Simulation summary

Calculations on Si$_{4}$GeC$_{3}$ (space group P-43m) with LDA (remark: doubtful) yield a density of states within about 0.4 eV of the Fermi level of 0.097 states/eV per atom.

Calculations on a (11-20)-oriented surface of CuPt-ordered GaP$_{0.5}$As$_{0.5}$ (5.9 Å thick layer) with PBE yield a surface energy of 0.68 J/m².

Calculations on sulfur-site phosphorus in ordered ZnS$_{0.5}$Se$_{0.5}$ (space group R3m) (14.3% P substitution) with PBEsol yield a lattice constant a of 3.877 Å, a lattice constant c of 19.17 Å, a mean distance from the doped site to its 4 nearest neighbours of 2.291 Å and a change in volume per atom of -0.003 %.

With LDA, we obtain for a neutral vacancy on the sulfur sublattice (site 4 of 4) in Mo$_{3}$TiS$_{8}$ (space group P-6m2) (36-atom supercell, elemental reference states) (remark: doubtful: it includes the strain energy of another functional's geometry) a formation energy of 3.63 eV.

Calculations on a (11-20)-oriented surface of Na$_{2}$BaS$_{2}$ (space group P-3m1) (9.1 Å thick layer) with PBE yield an ionization potential of 4.34 eV.

Calculations on alpha-cristobalite silicon(IV) oxide with SevenNet-0 (machine-learned potential) yield a volume of 15.4 Å³ per atom. In the lab, it shows a volume of 14.40 Å³/atom (338 K, diffraction).

Calculations on a sheet of ZrSSe (space group P3m1) (4 layers) with PBE+D3(BJ) yield a mean distance to the nearest neighbour of 2.600 Å, a height between the outermost atoms of 20.75 Å and a mean spacing of the layers of 5.897 Å.

Calculations on D023 zirconium trialuminide (space group I4/mmm) with EAM (force field) yield a volume of 18.5 Å³ per atom. In the lab, it shows a volume of 17.26 Å³/atom (diffraction).

Calculations on the (11-20) surface of wurtzite ZnTe (space group P63mc) (8.6 Å film) with r²SCAN (remark: doubtful: it includes the strain energy of another functional's geometry) yield a surface energy of 0.27 J/m². When ZnTe (F-43m) is measured, the surface energy is 0.56 J/m² ((110) face, fracture energy, fracture experiments).

Calculations on a sheet of Pt3SSe5 (space group Cm) (1 layer) with LDA yield a computed band gap of 1.34 eV.

With r²SCAN, we obtain for oxygen-site nitrogen (site 3 of 4) in W$_{2}$GaCuO$_{8}$ (space group P2) (6.25% N substitution) a computed widest gap near the Fermi level of 0.854 eV and a computed gap between filled and empty levels of 0.000 eV.

Calculations on AlGa$_{2}$As$_{2}$Sb (space group P3m1) with PBE yield a lowest optical phonon at the zone centre (negative if imaginary) of 46.63 cm⁻¹.

Calculations on tin-site aluminum in SnLa$_{3}$ (space group Pm-3m) (site fraction 1/8) with PBE yield a density of states within about 0.4 eV of the Fermi level of 1.191 states/eV per atom.

Calculations on Al$_{3}$CuPt (space group P3m1) with PET-MAD-S 1.6 (machine-learned potential) yield an elastic constant C44 of 70.25 GPa, a Poisson's ratio (Hill average) of 0.234, a longitudinal speed of sound in a polycrystal of 5.635 km/s, a transverse speed of sound in a polycrystal of 3.319 km/s and an elastic Debye temperature of 440.2 K.

With PBEsol, we obtain for a neutral vacancy on the cesium sublattice in Cs$_{2}$SbCl$_{6}$ (space group I4$_{1}$/amd) (36-atom supercell, elemental reference states) a formation energy of 4.03 eV.

Calculations on brookite TiO2 (space group Pbca) with PBE yield a lattice constant a of 5.173 Å, a lattice constant b of 9.262 Å, a lattice constant c of 5.506 Å, a density of 4.021 g/cm³, a mean distance to the nearest neighbour of 1.885 Å and a shortest distance between two atoms of 1.862 Å. Experimentally, it has a = 5.145, b = 9.184, c = 5.447 Å (diffraction, on the paper's own axes) and a density of 4.14 g/cm³ (brookite, printed as specific gravity).

Calculations on PbGeSi (space group C2) with PBEsol yield a lattice constant a of 7.425 Å, a lattice constant b of 12.97 Å, a lattice constant c of 3.899 Å, a density of 6.427 g/cm³, a mean distance to the nearest neighbour of 2.489 Å and a mean distance from Pb to its 4 nearest neighbours of 2.899 Å.

Calculations on the (10-10) surface of Mg2ZnO3 (space group P-3m1) (10.4 Å film) with PBEsol yield an electron affinity of 3.86 eV.

With r2SCAN+D3(BJ), we obtain for a (110)-oriented surface of AgSe (space group F-43m) (6.3 Å thick layer) a density of states within about 0.2 eV of the Fermi level of 1.391 states/eV per atom.

With HSE06@PBE, we obtain for the (110) surface of chalcopyrite InGaP2 (space group I-42d) (6.0 Å film) an ionization potential of 5.71 eV.

Calculations on N substituting for O (site 1 of 5) in Mg2B2O5 (space group P-1) (5% N) with PBE yield a net spin moment of the cell of 1 μB and a largest spin moment on one atom of 0.556 μB.

Calculations on a sheet of SnPtS2Se2 (space group C2/m) (2 layers) with HSE06@PBE yield a computed band gap of 1.15 eV.

With PBE, we obtain for ordered PdSi$_{0.25}$Ge$_{0.75}$ (space group R3) a density of 8.827 g/cm³, a mean distance to the nearest neighbour of 2.592 Å, a lattice constant a of 7.219 Å, a lattice constant c of 8.399 Å, a mean distance from Si to its 13 nearest neighbours of 2.870 Å and a mean distance from Ge to its 13 nearest neighbours of 2.891 Å.

Calculations on a (10-11)-oriented surface of NiPd (space group R-3m) (7.0 Å thick layer) with MEAM (force field) yield a surface energy of 1.52 J/m².

With WC, we obtain for a (100)-oriented surface of chromium(III) tantalate (CrTaO$_{4}$) (space group Pmn2$_{1}$) (6.1 Å thick layer) an electron affinity of 4.69 eV.

Calculations on AuCoSi$_{4}$ (space group R-3m) with WC yield a density of states within about 0.2 eV of the Fermi level of 0.362 states/eV per atom.

Calculations on tantalum-site niobium in WTaCN (space group Pmm2) (25% Nb substitution) with r²SCAN yield a density of states within about 0.4 eV of the Fermi level of 0.092 states/eV per atom.

Calculations on Nb$_{6}$C$_{5}$N (space group P-31m) with SCAN (remark: doubtful: it includes the strain energy of another functional's geometry) yield a formation energy of -0.68 eV per atom.

With PBEsol, we obtain for α-Cs3Sb2Cl9 (space group P321) a computed widest gap near the Fermi level of 2.159 eV and a computed gap between filled and empty levels of 2.159 eV. Measurements on it find an optical gap of 2.86 eV (single crystal, 295 K, UV-vis absorption edge).

With LDA, we obtain for a (010)-oriented surface of TiNb$_{2}$HfC$_{4}$ (space group C2/m) (4.7 Å thick layer) (remark: doubtful: it includes the strain energy of another functional's geometry) a surface energy of 3.89 J/m².

Calculations on the (001) surface of rock-salt RbCl (space group Fm-3m) (16.3 Å film) with PBEsol yield an ionization potential of 6.05 eV.

With PBE+D3(BJ), we obtain for an isolated sheet of Sb$_{2}$SeTe$_{2}$ (space group R3m) (1-layer) (remark: doubtful) an ionization potential of 5.41 eV.